KMgCuS2 (P2/c), at 1.5 GPa by PBEsol → volume 21.6 Å³ per atom
calcium magnesium oxide Ca2MgO3 (P-3m1, #164) by r2SCAN → volume 12.2 Å³ per atom
Ni2Si (Fm-3m) by SCAN+rVV10 → volume 11.9 Å³ per atom [experiment: Ni2Si (P63/mmc): volume = 10.51 Å³/atom (diffraction)]
magnesium cadmium zinc sulfide Mg2CdZnS4 (P-42m, #111) by r2SCAN+D3(BJ)-ATM → volume 22.2 Å³ per atom
LaGa3 intermetallic (Pmmn, #59) by PBEsol → volume 20.9 Å³ per atom
bismuth bromide BiBr3 (C2/m, #12), +1% biaxial strain parallel to (001) by rVV10 → volume 36.1 Å³ per atom [experiment: unstrained BiBr3 (C2/m): volume = 36.37 Å³/atom (diffraction)]
magnesium cadmium oxide Mg3CdO4 (P3m1, #156) by WC → volume 13.2 Å³ per atom
AlAgZn intermetallic (P-6m2, #187) by vdW-DF3-opt2 → volume 16.5 Å³ per atom
TaPtNi2 intermetallic (I4/mmm, #139) by PBEsol → volume 13.1 Å³ per atom
BaSr3Al8 intermetallic (P3m1, #156) by OFR2 → volume 23.7 Å³ per atom
Co3Zn intermetallic (P-6m2, #187) by HSE06 → volume 12.2 Å³ per atom
beta-TeO3, -0.8% biaxial strain parallel to (10-10) by LDA → volume 11.2 Å³ per atom [experiment: unstrained TeO3 (R-3c): volume = 11.35 Å³/atom (diffraction)]
inverse perovskite Ca3SnO by vdW-DF2 → volume 23.5 Å³ per atom [experiment: volume = 22.59 Å³/atom (diffraction)]
PdZn2 intermetallic (P-3m1, #164) by PBEsol → volume 14.2 Å³ per atom
cadmium zinc telluride Cd3ZnTe4 (Cm, #8) by HSE06 → volume 33.7 Å³ per atom
Sr2AgZn intermetallic (Fm-3m, #225) by LDA → volume 26.7 Å³ per atom
La2IrTe (R-3m) by PET-OMat-S (machine-learned potential) → volume 30.5 Å³ per atom
zirconium tungsten oxide ZrW2O8 (P-3m1, #164) by r2SCAN+rVV10 (remark: doubtful: it relaxed to a cell whose proportions differ from the given one's by over 8%) → volume 15.1 Å³ per atom [experiment: ZrW2O8 (P213): volume = 17.44 Å³/atom (diffraction)]
HfCu2 intermetallic (P6/mmm, #191) by optB86b-vdW → volume 14.8 Å³ per atom
cadmium zinc sulfide CdZn2S3 (R3m, #160) by PBEsol → volume 20.9 Å³ per atom
HfCo2B2 (I4/mmm) by WC → volume 10.0 Å³ per atom
zirconium copper silicide Zr6CuSi2 (P-62m, #189) by optB88-vdW → volume 19.6 Å³ per atom
sodium strontium scandium fluoride NaSrScF6 (P312, #149) by PET-MAD-S 1.6 (machine-learned potential) → volume 15.4 Å³ per atom
BeCuAgSnTe4 (I-4) by HISS+SOC → volume 28.4 Å³ per atom